First-principles data

Pr3Fe2Sb6 (P2/c) by r²SCAN (remark: 4f moments left out) → largest atomic moment 2.96 μB, magnetisation 0.00 T, size of the spin polarisation at Fermi level 0.00 %, lead of parallel spins over the best other order -93 meV per magnetic atom
Ni5Nb3O12 (R3) by r²SCAN → largest atomic moment 1.60 μB, magnetisation 0.28 T, size of the spin polarisation at Fermi level 97 %, lead of parallel spins over the best other order -6 meV per magnetic atom
La17Cu6CmO36 (C2/m) by r²SCAN+U (remark: the magnetic order is undecided) → largest atomic moment 6.42 μB, magnetisation 0.09 T, lead of parallel spins over the best other order 0.0 meV per magnetic atom
spinel MnCr2S4 (Fd-3m) by r²SCAN → largest atomic moment 4.14 μB, magnetisation 0.54 T, lead of parallel spins over the best other order -5 meV per magnetic atom [measured: ordered moment 4.7 μB (for Mn, at 4.2 K, by neutron diffraction), saturation moment per atom 0.186 μB (spinel, low temperature, canted Mn sublattice)]
olivine LiFePO4 by HSE → largest atomic moment 3.46 μB, magnetisation 0.00 T, lead of parallel spins over the best other order -13 meV per magnetic atom [measured: ordered moment 4.09 μB (olivine, orthorhombic, for Fe, quoted from earlier work), saturation moment per atom 0.6286 μB (orthorhombic olivine, single crystal, in a saturating field, 5 K, pulsed-field magnetization)]
LiGdHg30Se8S24 (Cm) by r²SCAN+rVV10 (remark: the magnetic order is undecided) → largest atomic moment 6.97 μB
CuRh2O4 (I41/amd) by r²SCAN+U → largest atomic moment 0.43 μB, magnetisation 0.15 T, size of the spin polarisation at Fermi level 93 %, lead of parallel spins over the best other order 6 meV per magnetic atom [measured: ordered moment 0.56 μB (for Cu, reduced by quantum fluctuations, at 4 K, by neutron diffraction, on a powder)]
CsLa2Ti6Bi10 (Fmmm) by r²SCAN+rVV10 (remark: the magnetic order is undecided) → largest atomic moment 0.07 μB, magnetisation 0.01 T, size of the spin polarisation at Fermi level 5 %, lead of parallel spins over the best other order 2 meV per magnetic atom
Ni2RuRe3O12 (Cmmm) by r²SCAN → largest atomic moment 1.57 μB, magnetisation 0.18 T, size of the spin polarisation at Fermi level 100 %, lead of parallel spins over the best other order 18 meV per magnetic atom
Li3FeAl2O6 (Pna21) by r²SCAN+U → largest atomic moment 3.80 μB, magnetisation 0.00 T, lead of parallel spins over the best other order -2 meV per magnetic atom
MoSn15Ge16Si31As (P1) by r²SCAN (remark: the magnetic order is undecided) → largest atomic moment 1.82 μB, magnetisation 0.02 T, lead of parallel spins over the best other order 1 meV per magnetic atom
Co2BeZn (P4/mmm) by r²SCAN → largest atomic moment 1.35 μB, magnetisation 0.71 T, size of the spin polarisation at Fermi level 17 %, lead of parallel spins over the best other order 17 meV per magnetic atom
Ca2MnN2 (C2/m) by r²SCAN → largest atomic moment 2.07 μB, magnetisation 0.00 T, lead of parallel spins over the best other order -203 meV per magnetic atom
Mg9Ni6Ga4O21 (Cm) by HSE → largest atomic moment 1.69 μB, magnetisation 0.00 T, lead of parallel spins over the best other order -37 meV per magnetic atom
Li16Ni4MoO4(PO4)7 (P1) by r²SCAN+U (remark: the magnetic order is undecided) → largest atomic moment 1.69 μB, magnetisation 0.02 T, lead of parallel spins over the best other order -14 meV per magnetic atom
Sr9Bi3Ir8O36 (R3) by r²SCAN → largest atomic moment 1.01 μB, magnetisation 0.00 T
V3Co4Be7Si (Fm-3m) by r²SCAN (remark: the magnetic order is undecided) → largest atomic moment 0.08 μB, magnetisation 0.04 T, size of the spin polarisation at Fermi level 33 %, lead of parallel spins over the best other order 1 meV per magnetic atom
SrCoN (P42/mmc) by r²SCAN → largest atomic moment 1.43 μB, magnetisation 0.00 T, size of the spin polarisation at Fermi level 0.00 %, lead of parallel spins over the best other order -303 meV per magnetic atom
FePd6Cu (Fm-3m) by r²SCAN → largest atomic moment 3.55 μB, magnetisation 0.54 T, size of the spin polarisation at Fermi level 49 %, lead of parallel spins over the best other order 86 meV per magnetic atom
ZnMo2O4 (C2/c) by r²SCAN+U → largest atomic moment 1.65 μB, magnetisation 0.00 T, lead of parallel spins over the best other order -182.3 meV per magnetic atom
Mn3FeSiB4 (Immm) by r²SCAN → largest atomic moment 2.26 μB, magnetisation 0.00 T, size of the spin polarisation at Fermi level 0.00 %, lead of parallel spins over the best other order -6 meV per magnetic atom
MnHPO3·H2O (Cc) by r²SCAN+U+rVV10 → largest atomic moment 4.23 μB, magnetisation 0.00 T, lead of parallel spins over the best other order -7 meV per magnetic atom
Mn4Sb2O9 (P-1) by r²SCAN+U → largest atomic moment 4.17 μB, magnetisation 0.00 T, lead of parallel spins over the best other order -33 meV per magnetic atom
VO2 (P21/c) by HSE → largest atomic moment 0.77 μB, magnetisation 0.35 T, lead of parallel spins over the best other order 7 meV per magnetic atom